Simulation summary

Pb2AlTaO6 [Fm-3m], at 6 GPa
functional: GAM
volume: 12 Å³ per atom

TiRhPt [Imm2]
functional: r²SCAN
volume: 15 Å³ per atom

PdCu2Al3 [No. 123]
functional: rev-vdW-DF2
volume: 14 Å³ per atom

Al2B3N5 [No. 44], biaxial ε∥ = -2%, (001) plane
functional: TM
volume: 7 Å³ per atom

ZrAgNi4 [F-43m]
functional: HSE
volume: 13 Å³ per atom

Na2PdH6 [Fm-3m], +3% uniaxial strain along [001]
functional: r²SCAN
volume: 11 Å³ per atom

CsRbGa2O4 [No. 82]
functional: LDA
volume: 16 Å³ per atom

Fe4Ni5 [No. 139]
functional: GGA-PBEsol
volume: 11 Å³ per atom

NaFeS2 [No. 12]
functional: GGA-PBEsol
remark: not the ground state; doubtful
volume: 18 Å³ per atom
expt.: NaFeS2 (I222): volume = 22.84 Å³/atom (diffraction)

Ca2Ge2PAs3 [No. 5]
functional: r²SCAN
volume: 25 Å³ per atom

anatase TiO2 [I41/amd], +1.6% biaxial strain in the (001) plane
functional: Buckingham (force field)
volume: 12 Å³ per atom
expt.: unstrained TiO2 (I41/amd): volume = 11.36 Å³/atom (diffraction)

AgSnGaF6 [No. 143]
functional: SevenNet-l3i5 (machine-learned potential)
volume: 15 Å³ per atom

LaAuGa2 [No. 166], biaxial ε∥ = +3%, (0001) plane
functional: HSE
volume: 23 Å³ per atom

Cu3Si [Pmmm]
functional: GGA-PBEsol
volume: 12 Å³ per atom

HfCu3Se3S [No. 160]
functional: HSE
volume: 24 Å³ per atom

Ba2Al3Ag [No. 166]
functional: GGA-PBEsol
volume: 25 Å³ per atom